Calculations on PdAu in R-3m (+2.25% biaxial strain in the (10-10) plane) with DFT (PBE) yield a density of states within about 0.2 eV of the Fermi energy of 0.657 states/eV per atom, a mean Fermi velocity ⟨vF⟩ of 5.092 10⁵ m/s, an energy relative to the unstrained structure of 9.765 meV per atom and a mean biaxial stress (tension positive) of 4.061 GPa.

Calculations on As₄LaLi₆Y in P2/m with DFT (PBE) yield an enthalpy of formation of -1.0 eV atom⁻¹.

With hybrid DFT (HSE06), we obtain for Pb2ZrTiO6 in P4/mmm a computed band gap Eg of 2.8 eV.

Calculations on BaMg₄ in I4/mmm with DFT (PBEsol) yield a lowest optical phonon frequency at Γ (imaginary shown as negative) of 82.54 cm⁻¹.

With MACE-MPA-0 (machine-learned potential), we obtain for O₆PbSnTi₂ in P4/mmm (remark: without LO-TO splitting) a highest phonon wavenumber at q = 0 (without LO–TO splitting) of 714 cm⁻¹.

Calculations on columbite O₂Ti (+1.5% biaxial strain in the (100) plane, other dimensions held) with Buckingham (force field) yield an energy relative to the unstrained structure of 6.703 meV per atom and a mean biaxial stress (tension positive) of 6.892 GPa.

Calculations on Si₅Sn in P3m1 with AM05 (remark: doubtful: the gap is so narrow that the bands may be crossed or inverted) yield a computed band gap Eg of 0.0 eV.

Calculations on AgFeO₄Ta in P4₃22 with PBE+U yield a magnetic moment per atom of 0.0 μB per atom.

Calculations on zinc blende Si₀.₅Ge₀.₅ in F-43m with DFT (PBEsol) yield a cell volume per atom of 22 Å³/atom.

With PBE+D3(BJ), we obtain for S₂W in P6₃/mmc (at 3 GPa) a lowest optical phonon frequency at Γ (imaginary shown as negative) of 38.20 cm⁻¹ and a ⟨ε∞⟩ of 12.28. Experimentally, S2W (3R, R3m) at ambient pressure has an electronic permittivity of 6.8 (along c, from reflectance at 0.83 um, at liquid-nitrogen temperature).

With PBEsol+D3(BJ), we obtain for ordered Hg₀.₅Zn₀.₅Se in C2/m (on the lattice of HgZnTe2) a computed lowest direct band-gap energy E_dir of 0.330 eV.

With DFT (PBE), we obtain for La4InSnSi4 in P4/m (at 3 GPa) a density of states within about 0.2 eV of the Fermi energy of 0.448 states/eV per atom.

With DFT (PBEsol), we obtain for NZr in P6₃/mmc (-1.5% biaxial strain in the (11-20) plane) (remark: without LO-TO splitting) a highest phonon wavenumber at q = 0 (without LO–TO splitting) of 672 cm⁻¹.

With DFT (r2SCAN), we obtain for ordered Sn₀.₂Ge₀.₂Si₀.₆ in R3m a cell volume per atom of 23 Å³/atom.

Calculations on ordered W₀.₇₅Mo₀.₂₅O₂ in P-6m2 with r²SCAN+rVV10 yield a stiffness matrix element C13 of 13.36 GPa, a stiffness matrix element C33 of 62.23 GPa, a stiffness matrix element C44 of 13.71 GPa and a Poisson's ratio (Hill) of 0.262.

With MACE-MPA-0 (machine-learned potential), we obtain for AlCu in R-3m (-3% biaxial strain in the (0001) plane) a cell volume per atom of 13 Å³/atom. Experimentally, unstrained AlCu (C2/m) has a volume of 14.03 Å³/atom (diffraction).

Calculations on AsFRe in P-6m2 with rev-vdW-DF2 yield an enthalpy of formation of -0.1 eV atom⁻¹.

With DFT (PBEsol), we obtain for GeO₆Si₂ in C222 (+1.5% uniaxial strain along [001]) a computed lowest direct band-gap energy E_dir of 4.312 eV.

Calculations on O₂Sr in I4/mmm with PET-OMat-S (machine-learned potential) yield a cell volume per atom of 15 Å³/atom. In the lab, O2Sr (I4/mmm) shows a volume of 13.76 Å³/atom (diffraction).

With PW91, we obtain for a freestanding sheet of FeI₂ (+2.4% biaxial strain in its plane) a density of states within about 0.2 eV of the Fermi energy of 1.180 states/eV per atom, a spin polarisation near the Fermi level of -99.98 %, a highest spin magnetic moment among all atomic sites of 3.316 Bohr magnetons, an energy relative to the unstrained structure of 6.374 meV per atom and an average in-plane stress σ2D (+ tensile, − compressive) of 0.929 N/m.

With DFT (PBE), we obtain for K₄P₂Zn in R-3m a lowest optical phonon frequency at Γ (imaginary shown as negative) of 52.36 cm⁻¹.

Calculations on HfO₈Si₂W in Imm2 (+1% biaxial strain in the (001) plane) with DFT (r2SCAN) yield a computed band gap Eg of 0.6 eV.

Calculations on rutile CoF₂ (-1.5% biaxial strain in the (001) plane) with DFT (PBEsol) yield an out-of-plane strain normal to (001) of 1.481 %.

Calculations on CeOTe in P3m1 (+0.8% biaxial strain in the (11-20) plane) with DFT (PBE) yield a magnetic moment per atom of 0.0 μB per atom.